When Al4ZnMgO8 in F-43m is calculated with SevenNet-0 (machine-learned potential), the atomic volume is 10 Å3/atom.

Experiment gives NiAs (P63/mmc) a volume of 14.07 Å³/atom (diffraction). We ran GGA-PBE on nickeline (NiAs) and found that its atomic volume is 15 Å3/atom.